First-principles data

* MgZnO2(11-20) surface in No. 156, thickness t = 6.5 Å: HSE06 IP 6.8 eV
* Te5Se(100) surface in No. 5, thickness t = 17.6 Å: HSE06 IP 5.3 eV
* ScSbSTe2 in No. 8, atomically thin sheet, 1 monolayer: LDA (remark: doubtful) IP 5.3 eV
* ZrS2 in P-3m1, sheet, 1 layer: LDA IP 6.5 eV; vs measured: ZrS2 (P-3m1): ionisation energy = 6.9 eV (single crystal, (001) face, photoemission threshold)